Simulation summary

| formula | symmetry | case | experimental value | method | remark | result |
|---|---|---|---|---|---|---|
| L1₂-ordered AgPt3 | - | - | - | HSE06 | - | calculated energy band gap 0.00 eV |
| Al2MgO4 | Cmcm, No. 63 | (001) biaxial strain, ε = +2.4% | unstrained Al2MgO4 (Fd-3m): volume = 9.45 Å³/atom (diffraction) | rigid-ion Morse (force field) | - | volume per atom 8.8 Å³ per atom |
| In5AlN4P2 | P3m1 | +2% uniaxial strain along [11-20], other dimensions held | - | PET-OMat-S (machine-learned potential) | - | E_strain 2.708 meV atom⁻¹; uniaxial normal stress (compression negative) 2.390 GPa |
| GeHfO3 | Pm-3m | - | - | BLYP | - | calculated energy band gap 1.44 eV |
| Mg2Mn2S3Te | R3m | - | - | PBEsol | - | formation energy from the elements -0.70 eV/atom |
| ZnS | P4_2/mnm, No. 136 | - | ZnS (sphalerite, F-43m): band gap = 3.6 eV (at Γ) | HSE06 | - | calculated minimum direct energy gap 3.604 eV |
| SnHfS2Se2 | Cm, No. 8 | - | - | r2SCAN+rVV10 | - | average DOS within approximately ±0.2 eV of the Fermi level 0.088 states/eV per atom; polycrystalline shear modulus in the Voigt-Reuss-Hill approximation 19.38 GPa; Young's modulus E in the Hill approximation 48.61 GPa; ν_H 0.254 |
| AlMg3Pd4 | P4/mmm, No. 123 | ordered P4/mmm structure with 50% unlike-atom pairs | - | r2SCAN | - | ρ_calc 7.157 g/cm³; mean NN distance 2.685 Å |
| BiIn3Cu4 | C2/c, No. 15 | - | - | PBEsol | - | volume per atom 18.8 Å³ per atom |
| Zn3Cu4 | Immm, No. 71 | at 7.5 GPa | - | HSE06 | - | volume per atom 12.2 Å³ per atom |
| Cd4Co3Fe | P4/mmm, No. 123 | - | - | r2SCAN | doubtful: it includes the strain energy of another functional's geometry | formation energy from the elements 0.32 eV/atom |
| Sb7PS12 | Pm, No. 6 | - | - | B3LYP | - | calculated minimum direct energy gap 2.101 eV |
| Bi2CaO6 | P-31m, No. 162 | (10-10) biaxial strain, ε = +0.5% | - | TM | - | calculated minimum direct energy gap 1.713 eV |
| Ru7Si2O12 | C2/c, No. 15 | - | - | PBEsol | doubtful: two programs disagree under PBEsol | average DOS within approximately ±0.4 eV of the Fermi level 0.592 states/eV per atom |
| Zr3Se | Cmcm, No. 63 | +4.5% [010] uniaxial strain | - | HSE06 | - | volume per atom 21.0 Å³ per atom |
| Cs4RuO4 | C2/m | - | - | MACE-MPA-0 (machine-learned potential) | - | polycrystalline shear modulus in the Voigt-Reuss-Hill approximation 9.49 GPa; Young's modulus E in the Hill approximation 25.11 GPa; ν_H 0.323; longitudinal acoustic velocity (polycrystalline average) 2.692 km/s; shear sound speed (polycrystalline) 1.377 km/s; θ_D^el 155.7 K |